Calculated properties

formula & lab value & theory & a [Å] & density [g/cm³] & ⟨d_NN⟩ [Å] \\
\hline
perovskite-type Sc₃BIn & a = 4.56 Å (diffraction) & DFT (PBE) & 4.688 & 4.197 & 2.538 \\